Calculated properties

cubic BaTaO3 [Pm-3m] / r2SCAN / V/N 14 A^3/atom
tetragonal CoFePt3Ni3 [P-4m2] / PET-OMat-S (machine-learned potential) / bulk modulus B0 177 GPa
CrTiTaN3 [P3m1] / PBEsol (remark: doubtful) / near-Fermi-level density of states (DOS, window half-width ≈ 0.4 eV) 0.776 states/eV per atom
NbN [I41md] / r2SCAN / V/N 11 A^3/atom; vs lab value: NbN (Fm-3m): volume 10.52 Å³/atom (diffraction)
monoclinic TaMoSe4 [Cm], (100)-plane biaxial strain: +2%, cell clamped out of plane / optB88-vdW / near-Fermi-level density of states (DOS, window half-width ≈ 0.2 eV) 0.528 states/eV per atom
cubic antiperovskite Na3OCl / GW (G0W0@PBEsol) / calculated minimum direct energy gap 4.134 eV
hexagonal SrNi2Ag3 [P6/mmm], (0001)-plane biaxial strain: +1%, cell clamped out of plane / PBEsol / energy relative to the unstrained structure 2.204 meV/atom / average in-plane stress (tensile positive) 1.981 GPa
trigonal PbSiC2 [P3m1] / PBE / V/N 14 A^3/atom
orthorhombic ZrTi2TaSi8 [Pmm2] / PBEsol / near-Fermi-level density of states (DOS, window half-width ≈ 0.4 eV) 0.359 states/eV per atom
tetragonal PbZrO2Se [P4/mmm] / PET-OMat-S (machine-learned potential) (remark: without LO-TO splitting) / top zone-centre optical mode 380 cm^-1
rh-In2O3 / r2SCAN / V/N 13 A^3/atom; vs lab value: volume 12.61 Å³/atom (diffraction)
triclinic FeNi7Ge4O16 [P-1] / r2SCAN / net magnetization 0.1 μB per atom
tetragonal TaP [I41md] / r2SCAN / calculated density 11.17 g/cm3 / average nearest-neighbor distance ⟨dNN⟩ 2.526 Å / a 3.323 Å / cell parameter along the c axis 11.41 Å / minimum Ta–neighbor distance d_min 2.526 Å; vs lab value: density 11.1 g/cm³ (given as specific gravity), a = 3.318, c = 11.347 Å (body-centered tetragonal)
rhombohedral Cs2Pb2Br3Cl3 [R-3m], biaxially strained by +2% in the (0001) plane / PBEsol / out-of-plane strain normal to (0001) -2.708 %
rhombohedral Ge4Si3C3 [R3m] / PBEsol / near-Fermi-level density of states (DOS, window half-width ≈ 0.2 eV) 0.259 states/eV per atom
tetragonal SrPbTi2O6 [I4mm], -2.25% uniaxial deformation along [001] / MACE-MPA-0 (machine-learned potential) / V/N 13 A^3/atom
rock-salt VC [Fm-3m], +2% biaxial strain in the (001) plane, other dimensions held / rev-vdW-DF2 / near-Fermi-level density of states (DOS, window half-width ≈ 0.2 eV) 0.598 states/eV per atom / average electron speed at the Fermi level 4.470 10⁵ m/s / energy relative to the unstrained structure 16.91 meV/atom / average in-plane stress (tensile positive) 14.34 GPa
trigonal SnReS3Se [P3m1] / PBE / near-Fermi-level density of states (DOS, window half-width ≈ 0.2 eV) 0.500 states/eV per atom
trigonal Bi2YLuO6 [P3m1] / SevenNet-l3i5 (machine-learned potential) / arithmetic mean of the Voigt and Reuss shear moduli 33.09 GPa / VRH-averaged elastic modulus E 91.19 GPa / elastic stiffness coefficient c11 186.8 GPa / elastic stiffness coefficient c12 122.4 GPa / elastic stiffness coefficient c13 89.30 GPa / elastic stiffness coefficient c33 159.1 GPa
trigonal HgSnNAs [P3m1] / PET-OMAD-S (machine-learned potential) / arithmetic mean of the Voigt and Reuss shear moduli 26.68 GPa / VRH-averaged elastic modulus E 70.56 GPa / elastic stiffness coefficient c11 115.0 GPa / elastic stiffness coefficient c12 50.95 GPa / elastic stiffness coefficient c13 34.55 GPa / elastic stiffness coefficient c33 126.1 GPa
zinc-blende BP, -1.5% uniaxial deformation along [111] / PBEsol / calculated minimum direct energy gap 3.204 eV; vs lab value: BP (F-43m): smallest direct gap 4.25 eV (film, photo- and electroreflectance)
4H-SiC [P63mc], at 7.5 GPa / PBEsol / calculated minimum direct energy gap 3.275 eV; vs lab value: SiC (cubic, F-43m) at ambient pressure: smallest direct gap 6.0 eV (300 K)
zinc-blende SnC / PBEsol / arithmetic mean of the Voigt and Reuss shear moduli 87.80 GPa / VRH-averaged elastic modulus E 216.2 GPa / elastic stiffness coefficient c11 209.2 GPa / elastic stiffness coefficient c12 96.73 GPa / elastic stiffness coefficient c44 118.3 GPa
trigonal TiSiC2 [P3m1], P3m1 ordering, 38% unlike pairs / PBEsol / reciprocal of the direction-averaged inverse hole effective mass 0.620 m_e / ΔE vs. P63mc order -16.62 meV/atom
orthorhombic CaMgHfGe2 [Cmmm] / PBE (remark: doubtful) / lowest q = 0 optical phonon frequency ν_opt (minus sign if imaginary) 68.01 cm^-1
cubic SrTiO3 [Pm-3m] / LDA (VWN) / ΔE (vs. R3m phase) 0.00 meV/atom
tetragonal Sr2ScBiO6 [P4/mmm] / HSE06 (remark: doubtful: the step to a band edge, which was taken from another method's bands, may not hold here) / calculated VBM–CBM gap 0.4 eV
PbZnSeTe [P3m1] / r²SCAN+rVV10 / reciprocal of the direction-averaged inverse hole effective mass 0.465 m_e
WS2, sheet, +1.5% uniaxial strain in its plane, at right angles to a shortest lattice vector, other dimensions held / GFN1-xTB (tight binding) / energy relative to the unstrained structure 3.246 meV/atom / in-plane uniaxial stress (+ tensile, − compressive) 2.113 N/m
CdN2 [I4/mmm] / PET-MAD-S 1.6 (machine-learned potential) / lowest q = 0 optical phonon frequency ν_opt (minus sign if imaginary) -39.25 cm^-1
trigonal Mo3Si5C8 [P3m1], biaxially strained by +0.75% in the (0001) plane / r2SCAN / a 3.125 Å / cell parameter along the c axis 21.65 Å / calculated density 4.754 g/cm3 / average nearest-neighbor distance ⟨dNN⟩ 1.925 Å / shortest Si–X distance (X in the first shell) 1.885 Å / longest Si–neighbour distance in the first coordination sphere 1.951 Å
cubic CaGa6 [Pm-3m] / LDA / calculated VBM–CBM gap 0.0 eV